formula; symmetry; system; functional; remark; result; experiment
Pb2AlNbO6; P4/mmm; +3.6% biaxial strain in the (110) plane, other dimensions held; MACE-MPA-0 (machine-learned potential); -; "ΔE vs. the undeformed cell 36.50 meV/atom; half-trace of the in-plane stress tensor (compression negative) 11.74 GPa"; -
TiGe2O6; C2; uniaxial strain ∥ [001]: +1.5%; PET-MAD-S 1.6 (machine-learned potential); -; volume 15 A^3/atom; -
SnSiC2; P3m1; -; WC; -; calculated E_gap 1.0 eV; -
K5NBr2; P4/mmm; -; PBE+D3; doubtful; N(E) within ~0.2 eV of EF 0.197 states/eV per atom; -
GaInSe2; -; two-dimensional structure; HSE06+D3(BJ); doubtful; E_vac − E_VBM 6.4 eV; -
β-InSe; P6_3/mmc; (0001)-plane biaxial strain: -0.8%; PBE+D3(BJ); -; "ΔE vs. the undeformed cell 0.926 meV/atom; half-trace of the in-plane stress tensor (compression negative) -0.620 GPa"; -
Li2ZnNb2O7; I4/mmm; -; DFT (PBE); doubtful; electron effective mass m* 0.76 m_e; -
AlGa2LuO6; R3; -; MACE-MPA-0 (machine-learned potential); -; volume 10 A^3/atom; -
Sn2Si6C5Ge3; P3m1; +4.5% shear strain between [1-100] and [0001]; vdW-DF-cx; -; N(E) within ~0.4 eV of EF 0.163 states/eV per atom; -
Ta6GeSi; Pm-3; -; SevenNet-0 (machine-learned potential); -; volume 17 A^3/atom; -
VHfO4; P-42_1m; (001)-plane biaxial strain: +2%, cell clamped out of plane; DFT (PBE); -; calculated E_gap 0.0 eV; -
SnNaN; P6_3mc; -; HSE06@PBE; -; calculated direct band gap 2.208 eV; -
Zn2CaO3; C2; -; rigid-ion Morse (force field); -; softest optical mode frequency at q = 0 (negative if unstable) 101.6 1/cm; -
CuSbTe2; R3m; at 6 GPa; LAK; -; "N(E) within ~0.2 eV of EF 0.497 states/eV per atom; average electron speed at the Fermi level 7.258 10⁵ m/s"; -
AlCdZn; P4mm; -; revTPSS; doubtful; average electron speed at the Fermi level 10.51 10⁵ m/s; -
AuRb; Pm-3m; -; PET-OMat-S (machine-learned potential); without LO-TO splitting; highest phonon wavenumber at q = 0 (without LO–TO splitting) 60 1/cm; -
W3NbS8; P-6m2; +1.5% biaxial strain in the (0001) plane; DFT (PBE); doubtful; N(E) within ~0.4 eV of EF 0.187 states/eV per atom; -
GeY2Sb2Te7; P3m1; -; rev-vdW-DF2; -; calculated E_gap 0.5 eV; -
SrSnO2; P4mm; -; rVV10; -; softest optical mode frequency at q = 0 (negative if unstable) 138.0 1/cm; -
Co6MgGe6; P6/mmm; -; DFT (r2SCAN); -; "a 5.018 angstrom; length of lattice vector c 7.608 angstrom; density 8.143 g cm⁻³; mean nearest-neighbour distance 2.417 angstrom"; a = 5.071, c = 7.745 Å (diffraction)
Ti7IrSi8; Pm; -; MACE-MPA-0 (machine-learned potential); -; K0 145 GPa; -
SnC3; P-4m2; uniaxial strain ∥ [001]: +1.6%; PET-OMAD-S+D3(BJ) (machine-learned potential); -; volume 10 A^3/atom; -
NiCuCoRh; Pmm2; Pmm2 ordering, 100% unlike pairs; SevenNet-0 (machine-learned potential); -; volume 12 A^3/atom; -
Si7C; P-43m; -; DFT (PBEsol); -; N(E) within ~0.2 eV of EF 0.062 states/eV per atom; -
ReSnSe4; P2/m; under 0.5 GPa; rev-vdW-DF2; -; "N(E) within ~0.2 eV of EF 0.651 states/eV per atom; highest spin magnetic moment among all atomic sites 0.000 μ_B"; -
Th5Sb3; P6_3/mcm; -; SevenNet-l3i5 (machine-learned potential); -; heat of formation -0.7 eV atom⁻¹; -
Bi2BrICl4; -; sheet, +0.5% biaxial strain in its plane; DFT (PBE); -; hole effective mass (harmonic mean over directions) 2.918 m_e; -
PdPt3GeSi3; Pm; -; DFT (PBEsol); -; N(E) within ~0.2 eV of EF 0.235 states/eV per atom; -
In6Se5S; -; two-dimensional structure, uniaxial strain of +2% parallel to the shortest primitive vector; DFT (PBEsol); doubtful; electron affinity χ 4.5 eV; -
NiFe4B2As; I4/mcm; -; DFT (PBE); -; volume 10 A^3/atom; -
B20 RuGe; -; -; DFT (PBEsol); -; "a 4.831 angstrom; density 10.23 g cm⁻³; mean nearest-neighbour distance 2.448 angstrom; shortest center-to-vertex distance in the Ge coordination polyhedron 2.448 angstrom; longest center-to-vertex distance in the Ge coordination polyhedron 3.003 angstrom"; a = 4.846 Å (FeSi type, x-ray diffraction)
SrBaO20; P422; -; PBE+D3(BJ); -; volume 14 A^3/atom; -